{"formula": "Sr4Ti3O10", "sg": "I4/mmm", "case": "Ga substituting for Ti (site 2 of 2), 16.7% Ga", "experiment": "Sr4Ti3O10 (I4/mmm): band gap 3.39 eV (film, 49.3 nm, in the basal plane, ellipsometry and reflectivity)", "xc": "PBEsol0", "remark": "doubtful: the cells may be in different spin or electronic states, so their differences needn't come from the stated change", "calculated widest gap near the Fermi level [eV]": 3.101}